Relaxed structures from a DFT study of Cr on Zr's site in ZrSiO4 (I41/amd)

They can include metastable forms and reference structures, such as a clean host or a free molecule. Learned potentials proposed many of the starting structures, and made any amorphous part.

A periodic cell (CrO64Si16Zr15, net moment 2 μB), relaxed in HSE06 with forces of up to 0.24 eV/Å left:
96
Lattice="6.6226 -6.6226 5.988 6.6226 6.6226 5.988 -6.6226 -6.6226 5.988" pbc="T T T"
O -1.218 -1.66 2.663
O 1.22 -1.659 2.665
Si 0 -1.65 3.736
Zr 3.307 1.651 3.744
O 3.38 -2.867 4.176
O 3.354 -0.441 4.182
O 0.001 -2.853 4.834
O 0 -0.435 4.81
Zr -0.001 -4.956 5.242
Si 3.423 -1.656 5.263
O -4.518 -4.99 5.652
O -2.091 -4.962 5.664
O 2.092 -4.962 5.663
O 4.518 -4.99 5.651
O 2.095 1.657 5.655
O 4.529 1.663 5.66
O 2.178 -1.661 6.322
O 4.65 -1.657 6.356
Si -3.312 -4.972 6.735
Si 3.312 -4.972 6.735
Zr -0.001 -1.646 6.728
Si 3.311 1.658 6.736
Zr 6.624 4.984 6.729
Cr 6.623 -1.522 6.921
O 0.002 -6.17 7.137
O 6.624 -3.636 7.12
O 6.623 2.837 7.145
O 6.623 -6.121 7.16
O 0.001 -3.743 7.175
O 6.623 0.402 7.17
O -3.317 -6.184 7.82
O 3.317 -6.184 7.819
O -3.31 -3.756 7.814
O 3.309 -3.756 7.814
O 3.334 0.437 7.804
O 3.303 2.873 7.815
Zr -3.295 -8.278 8.242
Zr 3.296 -8.277 8.248
Si 0.001 -4.976 8.236
Si 6.623 -4.863 8.2
Zr 3.309 -1.655 8.219
Si 6.623 1.64 8.244
O -1.214 -1.657 8.643
O 1.215 -1.656 8.642
O 5.457 -1.615 8.587
O 7.789 -1.615 8.588
O -1.208 -8.215 8.661
O 1.209 -8.217 8.661
O -1.208 -5.011 9.322
O 1.209 -5.011 9.323
O 5.411 -4.912 9.297
O 7.836 -4.913 9.297
O 5.404 1.66 9.315
O 7.841 1.66 9.315
Zr 3.32 -4.972 9.731
Si 0 -1.669 9.729
Si 6.623 -1.635 9.731
Zr 3.294 1.654 9.731
Zr 9.953 1.652 9.728
Si 0 -8.335 9.759
O 3.333 -2.867 10.139
O 9.911 -2.867 10.139
O 3.348 -0.452 10.139
O 9.897 -0.452 10.14
O 3.243 -9.492 10.164
O 3.268 -7.062 10.17
O -0.002 -9.679 10.588
O 0 -2.895 10.798
O 6.624 -2.854 10.79
O 0.001 -0.466 10.821
O 6.623 -0.428 10.8
O 0.001 -7.211 10.962
Zr 0 -11.567 11.21
Si 3.201 -8.278 11.25
Zr -0.001 -5.003 11.236
Zr 6.62 -4.96 11.212
Si 3.319 -1.658 11.228
Si 9.927 -1.659 11.228
O 2.093 -4.959 11.648
O 4.527 -4.965 11.643
O 1.974 -8.28 12.343
O 4.445 -8.284 12.31
O 2.098 -1.657 12.297
O 4.533 -1.659 12.308
O 8.713 -1.659 12.31
O 11.147 -1.657 12.298
Si 3.311 -4.965 12.724
Zr 6.621 -1.647 12.753
O 6.624 -6.191 13.105
O 6.623 -3.752 13.158
O 3.287 -6.186 13.791
O 3.32 -3.749 13.804
Zr 3.315 -8.277 14.206
Si 6.623 -4.997 14.211
O 5.389 -5.064 15.26
O 7.857 -5.062 15.26

A periodic cell (CrO64Si16Zr15, charge -1, net moment 3 μB), relaxed in HSE06:
96
Lattice="6.6226 -6.6226 5.988 6.6226 6.6226 5.988 -6.6226 -6.6226 5.988" pbc="T T T"
O -1.218 -1.656 2.658
O 1.221 -1.656 2.659
Si 0.001 -1.657 3.728
Zr 3.317 1.655 3.74
O 3.345 -2.869 4.168
O 3.345 -0.444 4.168
O 0.002 -2.869 4.809
O 0.002 -0.443 4.808
Zr 0 -4.961 5.236
Si 3.387 -1.656 5.261
O -4.522 -4.973 5.651
O -2.094 -4.965 5.662
O 2.094 -4.964 5.661
O 4.521 -4.974 5.65
O 2.094 1.65 5.661
O 4.522 1.662 5.65
O 2.128 -1.656 6.308
O 4.579 -1.657 6.356
Si -3.315 -4.969 6.733
Si 3.314 -4.968 6.733
Zr 0 -1.657 6.722
Si 3.315 1.655 6.732
Zr 6.623 4.965 6.718
O 0.001 -3.742 7.138
Cr 6.607 -1.656 7.122
O 0 -6.169 7.161
O 6.623 -6.149 7.158
O 6.618 -3.683 7.166
O 6.617 0.37 7.168
O 6.624 2.836 7.158
O -3.315 -6.185 7.81
O 3.315 -6.184 7.81
O -3.316 -3.756 7.809
O 3.318 -3.755 7.809
O 3.319 0.442 7.809
O 3.314 2.872 7.81
Zr -3.296 -8.279 8.238
Zr 3.298 -8.28 8.237
Si 0 -4.948 8.231
Si 6.622 -4.919 8.221
Zr 3.316 -1.656 8.207
Si 6.622 1.607 8.221
O -1.213 -8.278 8.625
O 1.215 -8.279 8.625
O -1.214 -1.657 8.639
O 1.213 -1.656 8.64
O 5.415 -1.657 8.7
O 7.829 -1.656 8.696
O -1.228 -4.92 9.286
O 1.229 -4.919 9.286
O 5.409 -4.948 9.312
O 7.836 -4.946 9.311
O 5.409 1.637 9.312
O 7.837 1.633 9.311
Si 0.001 -8.279 9.737
Zr 3.306 -4.969 9.729
Si -0.001 -1.657 9.73
Zr 3.306 1.655 9.727
Zr 9.94 1.654 9.727
Si 6.625 -1.656 9.787
O 3.318 -2.872 10.145
O 9.925 -2.872 10.144
O 3.319 -0.441 10.145
O 9.926 -0.441 10.144
O 3.283 -9.492 10.154
O 3.283 -7.066 10.154
O 0.001 -9.585 10.652
O 0.001 -6.975 10.655
O 0 -2.873 10.808
O 6.624 -2.877 10.839
O 0 -0.441 10.809
O 6.623 -0.436 10.839
Zr 0 -11.521 11.219
Si 3.242 -8.279 11.248
Zr 0 -5.038 11.221
Zr 6.623 -4.974 11.225
Si 3.311 -1.657 11.221
Si 9.935 -1.657 11.22
O 2.101 -4.963 11.639
O 4.529 -4.97 11.65
O 2.054 -8.28 12.343
O 4.503 -8.279 12.293
O 2.097 -1.656 12.299
O 4.527 -1.657 12.297
O 8.719 -1.656 12.297
O 11.148 -1.657 12.298
Si 3.308 -4.967 12.721
Zr 6.624 -1.657 12.759
O 6.623 -6.194 13.125
O 6.623 -3.766 13.15
O 3.306 -6.18 13.797
O 3.308 -3.75 13.798
Zr 3.302 -8.279 14.191
Si 6.623 -4.988 14.219
O 5.394 -5.018 15.273
O 7.852 -5.018 15.273

A periodic cell (CrO64Si16Zr15, charge -2, net moment 4 μB), relaxed in HSE06:
96
Lattice="6.6226 -6.6226 5.988 6.6226 6.6226 5.988 -6.6226 -6.6226 5.988" pbc="T T T"
O -1.222 -1.657 2.676
O 1.222 -1.656 2.677
Si 0 -1.657 3.742
Zr 3.317 1.66 3.742
O 3.331 -2.87 4.165
O 3.331 -0.444 4.165
O 0 -2.878 4.808
O 0 -0.435 4.808
Zr 0 -4.976 5.234
Si 3.339 -1.656 5.262
O -4.518 -4.972 5.654
O -2.092 -4.965 5.664
O 2.093 -4.965 5.663
O 4.518 -4.972 5.653
O 2.093 1.651 5.663
O 4.518 1.658 5.653
O 2.081 -1.657 6.294
O 4.513 -1.656 6.363
Si -3.312 -4.967 6.736
Si 3.313 -4.967 6.736
Zr 0 -1.656 6.741
Cr 6.623 -1.656 6.724
Si 3.313 1.654 6.736
Zr 6.623 4.966 6.731
O 0.001 -3.751 7.141
O 6.623 -3.771 7.107
O 6.623 0.458 7.108
O 0.001 -6.174 7.166
O 6.623 -6.202 7.179
O 6.623 2.889 7.179
O -3.314 -6.187 7.809
O 3.314 -6.186 7.809
O -3.309 -3.761 7.818
O 3.309 -3.761 7.818
O 3.309 0.448 7.818
O 3.315 2.873 7.808
Zr -3.304 -8.28 8.236
Zr 3.304 -8.28 8.238
Si 0 -4.953 8.235
Si 6.623 -4.942 8.21
Zr 3.367 -1.656 8.227
Si 6.623 1.629 8.21
O -1.22 -8.279 8.607
O 1.22 -8.279 8.606
O -1.215 -1.657 8.647
O 1.216 -1.657 8.647
O 5.317 -1.657 8.837
O 7.93 -1.657 8.838
O 5.41 -4.95 9.307
O 7.836 -4.95 9.307
O -1.23 -4.926 9.288
O 1.23 -4.925 9.287
O 5.409 1.637 9.306
O 7.836 1.637 9.307
Si 0 -8.279 9.703
Zr 3.306 -4.962 9.732
Si 0 -1.657 9.729
Zr 3.306 1.65 9.73
Zr 9.94 1.65 9.728
Si 6.623 -1.657 9.755
O 3.293 -9.493 10.153
O 3.293 -7.065 10.153
O 3.269 -2.887 10.173
O 9.977 -2.887 10.172
O 3.269 -0.426 10.173
O 9.977 -0.426 10.173
O 0 -9.584 10.625
O 0 -6.974 10.624
O 0 -2.872 10.812
O 0 -0.441 10.812
O 6.623 -2.877 10.852
O 6.623 -0.437 10.852
Zr 0.001 -11.537 11.233
Si 3.284 -8.279 11.249
Zr 0.001 -5.021 11.235
Zr 6.622 -4.96 11.224
Si 3.297 -1.657 11.225
Si 9.949 -1.657 11.225
O 2.105 -4.964 11.642
O 4.531 -4.971 11.652
O 4.542 -8.279 12.281
O 2.094 -1.656 12.318
O 4.518 -1.656 12.293
O 8.728 -1.656 12.293
O 11.151 -1.656 12.319
O 2.11 -8.279 12.351
Si 3.31 -4.969 12.724
Zr 6.622 -1.657 12.723
O 6.623 -6.185 13.13
O 6.623 -3.761 13.155
O 3.314 -6.175 13.806
O 3.308 -3.749 13.796
Zr 3.256 -8.279 14.214
Si 6.623 -4.983 14.223
O 5.393 -5.01 15.275
O 7.853 -5.01 15.275

A periodic cell (CrO64Si16Zr15, charge -4), relaxed in HSE06 with forces of up to 0.14 eV/Å left:
96
Lattice="6.6226 -6.6226 5.988 6.6226 6.6226 5.988 -6.6226 -6.6226 5.988" pbc="T T T"
O -1.226 -1.645 2.67
O 1.206 -1.647 2.682
Si -0.014 -1.651 3.742
Zr 3.318 1.65 3.742
O 3.331 -2.875 4.162
O 3.33 -0.453 4.185
O -0.011 -2.872 4.805
O -0.017 -0.444 4.821
Zr -0.005 -4.967 5.234
Si 3.346 -1.673 5.262
O -4.529 -4.967 5.662
O -2.101 -4.96 5.684
O 2.092 -4.95 5.668
O 4.52 -4.976 5.668
O 2.091 1.658 5.667
O 4.522 1.667 5.672
O 2.077 -1.664 6.287
O 4.509 -1.694 6.364
Si -3.325 -4.964 6.742
Si 3.309 -4.963 6.739
Zr -0.001 -1.662 6.743
Si 3.306 1.659 6.739
Zr 6.628 4.961 6.731
O 6.622 -3.77 7.146
Cr 6.641 -1.657 7.089
O 6.637 0.456 7.136
O 0.018 -6.169 7.169
O 6.635 -6.204 7.177
O 0.008 -3.747 7.156
O 6.633 2.891 7.194
O -3.323 -6.185 7.803
O 3.303 -6.182 7.803
O -3.324 -3.758 7.819
O 3.311 -3.759 7.821
O 3.303 0.444 7.805
O 3.303 2.871 7.816
Zr -3.31 -8.279 8.247
Zr 3.299 -8.279 8.246
Si 0.01 -4.955 8.242
Si 6.632 -4.961 8.222
Zr 3.352 -1.653 8.217
Si 6.631 1.635 8.225
O -1.216 -8.268 8.622
O 1.205 -8.274 8.636
O 1.216 -1.659 8.658
O -1.215 -1.65 8.65
O 7.874 -1.702 8.787
O 5.369 -1.596 8.771
O 5.417 -4.973 9.307
O 7.837 -4.974 9.321
O -1.219 -4.929 9.285
O 1.234 -4.927 9.296
O 5.415 1.638 9.305
O 7.834 1.633 9.323
Si -0.011 -8.277 9.735
Zr 3.313 -4.969 9.736
Si -0.003 -1.658 9.736
Zr 3.312 1.645 9.736
Zr 9.941 1.642 9.728
Si 6.615 -1.655 9.786
O 3.304 -9.493 10.158
O 3.308 -7.068 10.164
O 3.317 -2.882 10.162
O 9.971 -2.887 10.166
O 3.294 -0.438 10.177
O 9.95 -0.446 10.175
O -0.007 -9.593 10.629
O -0.018 -6.968 10.642
O -0.001 -2.88 10.808
O 6.597 -2.881 10.846
O -0.007 -0.447 10.82
O 6.627 -0.443 10.863
Zr -0.002 -11.518 11.237
Zr -0.003 -5.04 11.241
Zr 6.617 -4.969 11.227
Si 3.315 -1.664 11.228
Si 9.951 -1.67 11.227
Si 3.287 -8.282 11.251
O 2.093 -4.96 11.647
O 4.521 -4.967 11.67
O 2.114 -8.266 12.342
O 4.547 -8.296 12.289
O 2.099 -1.667 12.302
O 4.53 -1.667 12.302
O 8.733 -1.672 12.295
O 11.16 -1.668 12.312
Si 3.297 -4.965 12.73
Zr 6.624 -1.663 12.754
O 6.633 -6.195 13.135
O 6.637 -3.773 13.17
O 3.303 -6.18 13.796
O 3.292 -3.752 13.802
Zr 3.271 -8.281 14.209
Si 6.632 -4.997 14.232
O 5.401 -5.031 15.273
O 7.853 -5.026 15.287

A periodic cell (CrO64Si16Zr15, charge -4, net moment 6 μB), relaxed in HSE06:
96
Lattice="6.6226 -6.6226 5.988 6.6226 6.6226 5.988 -6.6226 -6.6226 5.988" pbc="T T T"
O 1.145 -1.663 2.669
O -1.26 -1.649 2.694
Zr 3.319 1.642 3.731
Si -0.032 -1.658 3.75
O 3.328 -2.887 4.223
O 3.328 -0.426 4.222
O -0.011 -2.871 4.828
O -0.016 -0.434 4.815
Zr -0.013 -4.982 5.223
Si 3.337 -1.656 5.287
O -4.53 -4.957 5.697
O 2.087 -4.968 5.676
O 4.528 -4.975 5.668
O -2.069 -4.949 5.707
O 2.086 1.649 5.66
O 4.526 1.654 5.652
O 2.068 -1.657 6.309
O 4.511 -1.656 6.388
Si 3.314 -4.968 6.737
Si 3.312 1.651 6.729
Si -3.307 -4.938 6.751
Zr -0.004 -1.662 6.751
Cr 6.624 -1.658 6.767
Zr 6.637 4.964 6.758
O 6.623 -3.754 7.118
O 6.639 0.44 7.112
O 0.012 -6.171 7.172
O 6.617 -6.192 7.185
O 0.002 -3.746 7.155
O 6.628 2.868 7.173
O 3.316 -6.187 7.809
O -3.312 -6.114 7.847
O 3.305 -3.758 7.815
O -3.301 -3.716 7.822
O 3.303 0.43 7.781
O 3.315 2.888 7.767
Zr -3.311 -8.285 8.25
Si 0.004 -4.953 8.237
Si 6.622 -4.933 8.211
Si 6.653 1.617 8.216
Zr 3.303 -8.298 8.251
Zr 3.362 -1.644 8.255
O -1.145 -8.284 8.6
O 1.252 -8.275 8.625
O -1.218 -1.658 8.665
O 1.205 -1.672 8.657
O 5.329 -1.677 8.839
O 7.923 -1.657 8.849
O -1.217 -4.919 9.296
O 1.231 -4.927 9.289
O 5.41 -4.95 9.306
O 7.828 -4.937 9.313
O 5.484 1.631 9.326
O 7.875 1.624 9.3
Si 0.028 -8.281 9.713
Zr 3.308 -4.969 9.724
Si -0.002 -1.661 9.745
Zr 3.307 1.649 9.735
Zr 9.941 1.666 9.731
Si 6.622 -1.663 9.773
O 3.294 -9.421 10.151
O 3.293 -7.022 10.181
O 3.273 -2.936 10.186
O 9.976 -2.89 10.188
O 3.25 -0.509 10.151
O 9.976 -0.427 10.185
O 0.011 -9.575 10.65
O 0.021 -6.975 10.637
O -0.001 -2.884 10.814
O -0.012 -0.449 10.825
O 6.623 -2.888 10.857
O 6.627 -0.444 10.863
Zr 0.018 -11.54 11.221
Zr 0.004 -5.023 11.238
Zr 6.62 -4.961 11.228
Si 3.293 -1.692 11.228
Si 9.949 -1.657 11.238
Si 3.282 -8.251 11.259
O 2.105 -4.984 11.646
O 4.533 -4.99 11.653
O 4.545 -8.264 12.291
O 2.073 -1.681 12.294
O 4.533 -1.675 12.267
O 8.721 -1.656 12.294
O 11.159 -1.656 12.319
O 2.111 -8.267 12.366
Si 3.313 -5.002 12.73
Zr 6.606 -1.659 12.752
O 6.602 -6.193 13.131
O 6.622 -3.779 13.15
O 3.322 -6.221 13.795
O 3.31 -3.824 13.814
Zr 3.257 -8.275 14.236
Si 6.595 -4.993 14.228
O 5.361 -5.015 15.274
O 7.78 -5.036 15.296

A periodic cell (CrO64Si16Zr15, charge -4, net moment 2 μB), relaxed in HSE06 with forces of up to 0.14 eV/Å left:
96
Lattice="6.6226 -6.6226 5.988 6.6226 6.6226 5.988 -6.6226 -6.6226 5.988" pbc="T T T"
O -1.226 -1.64 2.674
O 1.213 -1.645 2.664
Si -0.002 -1.624 3.74
Zr 3.315 1.659 3.744
O 3.344 -2.908 4.179
O 3.33 -0.516 4.156
O 0.001 -2.8 4.822
O -0.01 -0.395 4.794
Zr 0.004 -4.967 5.23
Si 3.343 -1.686 5.263
O -2.168 -4.96 5.631
O -4.564 -4.979 5.656
O 2.167 -4.963 5.652
O 4.563 -4.981 5.673
O 2.075 1.653 5.712
O 4.533 1.66 5.699
O 2.089 -1.667 6.304
O 4.516 -1.674 6.37
Si -3.343 -4.971 6.727
Si 3.343 -4.969 6.738
Zr 0 -1.671 6.724
Cr 6.622 -1.658 6.725
Zr 6.625 4.969 6.729
Si 3.312 1.653 6.75
O 6.607 -3.768 7.101
O 6.624 0.456 7.092
O 0.018 -6.188 7.197
O 6.606 -6.202 7.179
O 0.025 -3.728 7.175
O 6.62 2.9 7.172
O -3.33 -6.21 7.77
O 3.33 -6.191 7.814
O 3.325 -3.763 7.823
O -3.326 -3.75 7.784
O 3.304 0.44 7.827
O 3.316 2.879 7.819
Zr 3.303 -8.28 8.241
Si 0.032 -4.95 8.239
Si 6.594 -4.938 8.209
Zr 3.365 -1.659 8.23
Si 6.621 1.63 8.195
Zr -3.302 -8.266 8.258
O -1.216 -8.283 8.606
O 1.229 -8.277 8.613
O -1.211 -1.645 8.645
O 1.227 -1.656 8.656
O 5.318 -1.676 8.828
O 7.912 -1.668 8.813
O -1.152 -4.911 9.314
O 1.274 -4.934 9.284
O 5.365 -4.947 9.288
O 7.764 -4.948 9.316
O 5.389 1.636 9.258
O 7.852 1.639 9.257
Si 0.002 -8.278 9.696
Zr 3.31 -4.964 9.744
Si 0.002 -1.655 9.723
Zr 3.323 1.649 9.746
Zr 9.918 1.649 9.736
Si 6.622 -1.683 9.755
O 3.276 -9.483 10.154
O 3.296 -7.066 10.162
O 3.27 -2.886 10.178
O 9.996 -2.815 10.16
O 3.265 -0.437 10.173
O 9.973 -0.395 10.183
O 0 -9.578 10.621
O 0.012 -6.989 10.635
O 0.011 -2.863 10.81
O 6.615 -2.909 10.841
O -0.001 -0.438 10.803
O 6.627 -0.513 10.87
Zr -0.004 -11.536 11.217
Zr -0.017 -5.019 11.213
Zr 6.64 -4.962 11.217
Si 3.294 -1.659 11.232
Si 9.956 -1.63 11.228
Si 3.28 -8.278 11.256
O 2.099 -4.963 11.653
O 4.53 -4.971 11.66
O 2.101 -8.276 12.348
O 4.539 -8.275 12.281
O 2.083 -1.657 12.309
O 4.51 -1.673 12.299
O 8.746 -1.66 12.31
O 11.16 -1.633 12.322
Si 3.309 -4.97 12.731
Zr 6.623 -1.639 12.704
O 6.621 -6.197 13.139
O 6.62 -3.757 13.159
O 3.319 -6.185 13.8
O 3.306 -3.743 13.792
Zr 3.256 -8.298 14.234
Si 6.621 -4.983 14.217
O 5.389 -5.006 15.268
O 7.853 -5.008 15.267

A periodic cell (CrO64Si16Zr15, charge +2), relaxed in DD-RSH-CAM with forces of up to 0.12 eV/Å left:
96
Lattice="6.6226 -6.6226 5.988 6.6226 6.6226 5.988 -6.6226 -6.6226 5.988" pbc="T T T"
O -1.201 -1.657 2.654
O 1.201 -1.657 2.654
Si 0 -1.657 3.742
Zr 3.31 1.654 3.741
O 3.385 -2.865 4.176
O 3.385 -0.448 4.176
O 0 -2.859 4.83
O 0 -0.456 4.831
Zr 0.001 -4.98 5.232
Si 3.455 -1.656 5.241
O -4.531 -4.957 5.663
O -2.107 -4.965 5.651
O 2.107 -4.965 5.652
O 4.531 -4.957 5.663
O 4.532 1.643 5.663
O 2.108 1.651 5.652
O 2.265 -1.656 6.343
O 4.769 -1.656 6.299
Si -3.315 -4.964 6.735
Si 3.316 -4.964 6.736
Zr 0.001 -1.657 6.718
Cr 6.623 -1.654 6.735
Si 3.316 1.65 6.736
Zr 6.623 4.969 6.753
O 0 -6.177 7.14
O 6.624 -6.016 7.13
O 6.623 2.7 7.128
O 0 -3.748 7.155
O 6.623 -3.515 7.17
O 6.623 0.196 7.173
O -3.314 -6.172 7.819
O 3.314 -6.172 7.82
O -3.322 -3.748 7.808
O 3.322 -3.748 7.809
O 3.323 0.435 7.809
O 3.315 2.858 7.82
Zr -3.301 -8.279 8.241
Zr 3.301 -8.278 8.239
Si 0 -4.968 8.22
Si 6.623 -4.825 8.231
Si 6.623 1.512 8.231
Zr 3.284 -1.657 8.259
O 5.478 -1.657 8.518
O 7.768 -1.657 8.517
O -1.201 -1.656 8.641
O 1.201 -1.656 8.641
O -1.197 -8.279 8.696
O 1.197 -8.279 8.696
O -1.2 -4.981 9.311
O 1.2 -4.981 9.311
O 5.414 -4.896 9.296
O 7.832 -4.896 9.296
O 5.415 1.582 9.296
O 7.832 1.582 9.296
Zr 3.314 -4.969 9.728
Si 0 -1.656 9.73
Si 6.623 -1.657 9.685
Zr 3.312 1.655 9.731
Zr 9.935 1.656 9.733
Si 0 -8.278 9.773
O 3.326 -2.856 10.148
O 9.921 -2.856 10.148
O 3.326 -0.458 10.147
O 9.92 -0.457 10.147
O 3.239 -9.487 10.164
O 3.239 -7.071 10.164
O 0 -2.857 10.819
O 6.623 -2.853 10.763
O 0.001 -0.454 10.819
O 6.623 -0.46 10.762
O 0 -9.424 10.94
O 0 -7.133 10.942
Zr -0.001 -11.616 11.202
Si 3.169 -8.279 11.229
Zr 6.623 -4.956 11.217
Zr 0 -4.939 11.196
Si 3.312 -1.657 11.24
Si 9.934 -1.656 11.24
O 4.515 -4.972 11.64
O 2.092 -4.98 11.651
O 1.854 -8.279 12.287
O 4.357 -8.279 12.332
O 2.093 -1.657 12.305
O 4.52 -1.657 12.32
O 8.725 -1.657 12.32
O 11.154 -1.657 12.305
Si 3.307 -4.972 12.724
Zr 6.624 -1.656 12.723
O 6.623 -6.186 13.142
O 6.623 -3.759 13.128
O 3.3 -6.188 13.797
O 3.308 -3.765 13.809
Zr 3.339 -8.281 14.25
Si 6.623 -4.967 14.208
O 5.424 -4.953 15.3
O 7.822 -4.953 15.301

A periodic cell (CrO64Si16Zr15, charge +2), relaxed in DD-RSH-CAM with forces of up to 0.16 eV/Å left:
96
Lattice="6.6226 -6.6226 5.988 6.6226 6.6226 5.988 -6.6226 -6.6226 5.988" pbc="T T T"
O -1.205 -1.652 2.666
O 1.205 -1.652 2.666
Si 0 -1.636 3.746
Zr 3.3 1.639 3.737
O 3.401 -2.867 4.177
O 3.39 -0.456 4.189
O 0 -2.842 4.831
O 0 -0.433 4.824
Zr 0 -4.946 5.284
Si 3.448 -1.667 5.267
O 2.127 1.648 5.646
O -4.531 -4.997 5.661
O -2.11 -4.971 5.659
O 2.11 -4.971 5.659
O 4.532 -4.997 5.661
O 4.574 1.622 5.701
O 2.211 -1.659 6.327
O 4.682 -1.702 6.365
Si -3.318 -4.982 6.738
Si 3.318 -4.982 6.738
Zr 0.001 -1.64 6.712
Si 3.326 1.646 6.74
Zr 6.623 4.989 6.746
Cr 6.623 -1.714 7.012
O 0 -6.159 7.138
O 6.623 -6.102 7.147
O 6.623 -3.646 7.092
O 6.623 2.85 7.133
O 0 -3.74 7.155
O 6.623 0.382 7.271
O -3.325 -6.184 7.825
O 3.326 -6.184 7.825
O -3.315 -3.772 7.813
O 3.316 -3.772 7.813
O 3.338 0.437 7.817
O 3.307 2.86 7.815
Zr -3.31 -8.284 8.237
Zr 3.31 -8.284 8.236
Si 0 -4.958 8.216
Si 6.623 -4.871 8.21
Zr 3.282 -1.674 8.227
Si 6.623 1.791 8.314
O -1.204 -8.209 8.621
O 1.204 -8.209 8.621
O -1.202 -1.654 8.626
O 1.203 -1.654 8.626
O 5.481 -1.669 8.599
O 7.765 -1.669 8.599
O -1.197 -4.983 9.307
O 1.198 -4.982 9.307
O 5.417 -4.904 9.289
O 7.829 -4.904 9.289
O 5.403 1.696 9.315
O 7.843 1.696 9.315
Si 0 -8.168 9.671
Zr 3.324 -4.983 9.724
Si 0 -1.674 9.705
Zr 3.288 1.653 9.737
Zr 9.958 1.653 9.738
Si 6.623 -1.643 9.765
O 3.306 -2.874 10.142
O 9.94 -2.874 10.142
O 3.333 -0.466 10.134
O 9.914 -0.466 10.134
O 3.222 -9.49 10.165
O 3.233 -7.078 10.177
O -0.002 -9.605 10.538
O 0 -2.878 10.782
O 6.623 -2.849 10.81
O 0 -0.479 10.804
O 6.623 -0.421 10.788
O 0 -7.17 10.906
Zr 0 -4.93 11.149
Zr 0 -11.698 11.218
Zr 6.623 -4.96 11.218
Si 3.306 -1.666 11.226
Si 9.94 -1.666 11.225
Si 3.175 -8.29 11.255
O 4.496 -4.974 11.634
O 2.05 -5 11.688
O 4.412 -8.282 12.316
O 2.088 -1.656 12.296
O 4.517 -1.663 12.299
O 8.729 -1.662 12.298
O 11.158 -1.656 12.296
O 1.94 -8.325 12.353
Si 3.298 -4.976 12.728
Zr 6.623 -1.648 12.714
O 6.623 -6.176 13.126
O 6.623 -3.757 13.14
O 3.285 -6.185 13.805
O 3.316 -3.763 13.803
Zr 3.341 -8.296 14.215
Si 6.623 -4.973 14.206
O 5.423 -4.989 15.294
O 7.824 -4.99 15.294

A periodic cell (CrO64Si16Zr15, charge +1, net moment 1 μB), relaxed in DD-RSH-CAM with forces of up to 0.16 eV/Å left:
96
Lattice="6.6226 -6.6226 5.988 6.6226 6.6226 5.988 -6.6226 -6.6226 5.988" pbc="T T T"
O -1.194 -1.645 2.657
O 1.221 -1.644 2.679
Si 0.006 -1.661 3.743
Zr 3.312 1.655 3.741
O 3.359 -2.859 4.192
O 3.402 -0.454 4.193
O -0.011 -2.875 4.806
O -0.009 -0.46 4.827
Zr 0 -4.963 5.225
Si 3.406 -1.66 5.29
O -4.523 -4.957 5.664
O -2.1 -4.97 5.655
O 2.096 -4.967 5.651
O 4.517 -4.967 5.671
O 2.103 1.647 5.659
O 4.517 1.683 5.658
O 2.123 -1.652 6.305
O 4.572 -1.663 6.434
Si -3.311 -4.965 6.737
Si 3.299 -4.968 6.737
Cr 6.818 -1.848 6.736
Zr -0.023 -1.662 6.719
Si 3.309 1.66 6.736
Zr 6.631 4.991 6.753
O 6.632 0.395 7.039
O 6.657 -3.742 7.132
O -0.016 -6.179 7.176
O 6.622 -6.153 7.155
O 0.004 -3.751 7.151
O 6.62 2.845 7.168
O -3.306 -6.176 7.818
O 3.307 -6.178 7.816
O -3.318 -3.753 7.811
O 3.266 -3.768 7.825
O 3.286 0.452 7.814
O 3.321 2.866 7.813
Zr -3.315 -8.278 8.245
Zr 3.339 -8.283 8.223
Si -0.021 -4.955 8.233
Si 6.634 -4.942 8.232
Zr 3.194 -1.647 8.198
Si 6.629 1.561 8.184
O -1.205 -8.334 8.62
O 1.229 -8.324 8.618
O 1.158 -1.652 8.641
O 7.68 -1.645 8.58
O -1.242 -1.644 8.656
O 5.263 -1.779 8.949
O 1.183 -4.984 9.327
O 7.832 -4.969 9.314
O -1.224 -4.902 9.312
O 5.42 -4.94 9.303
O 5.422 1.565 9.279
O 7.828 1.609 9.282
Si 0.015 -8.341 9.645
Zr 3.318 -4.972 9.733
Si -0.039 -1.616 9.731
Zr 3.315 1.657 9.732
Zr 9.924 1.667 9.728
Si 6.687 -1.671 9.815
O 3.315 -9.486 10.147
O 3.333 -2.836 10.133
O 9.892 -2.85 10.135
O 9.904 -0.447 10.136
O 3.287 -7.074 10.158
O 3.246 -0.428 10.15
O 0.117 -6.919 10.517
O 6.673 -2.884 10.844
O -0.002 -2.812 10.82
O -0.01 -0.413 10.805
O 6.68 -0.45 10.84
O -0.009 -9.335 10.88
Zr -0.002 -11.586 11.236
Si 3.288 -8.287 11.229
Zr 6.628 -4.992 11.239
Si 3.303 -1.632 11.228
Si 9.933 -1.649 11.222
Zr -0.005 -4.848 11.265
O 4.526 -4.961 11.646
O 2.114 -4.92 11.636
O 2.088 -8.311 12.329
O 4.499 -8.276 12.306
O 2.098 -1.658 12.309
O 8.737 -1.652 12.308
O 11.154 -1.65 12.287
O 4.526 -1.635 12.284
Si 3.315 -4.953 12.724
Zr 6.63 -1.66 12.724
O 6.622 -3.767 13.142
O 6.619 -6.185 13.162
O 3.313 -6.172 13.789
O 3.313 -3.749 13.809
Zr 3.309 -8.272 14.213
Si 6.618 -4.964 14.228
O 5.415 -4.935 15.314
O 7.819 -4.924 15.314
